Simulation summary

[DFT (LDA)] fcc Cu: volume = 11 Å³/atom [experiment: volume 11.50 Å³/atom (diffraction)]
[DFT (LDA)] PbSi2C3 in #119: bulk modulus = 187 GPa
[DFT-PBEsol] VGa2 in #181: volume = 15 Å³/atom
[PET-OMat-S (machine-learned potential)] D022 TiAl3 in #139, -0.8% strain applied along the [110] axis (remark: without LO-TO splitting): highest zone-center phonon = 352 cm-1
[BLYP] PtPdNi2 in C2/m: magnetic moment = 0.5 μB/atom
[WC] AgCrSe2 in R3m, spins alternating (10-11) planes (remark: doubtful: it includes the strain energy of another functional's geometry): energy relative to the ferromagnetic start = 23.78 meV per Cr atom
[DFT (LDA)] In2TeP in #74, under 8 GPa: volume = 22 Å³/atom
[DFT-PBE] Zr3Ta3Pb4 in #38: density of states within about 0.2 eV of the Fermi level = 0.545 states/eV per atom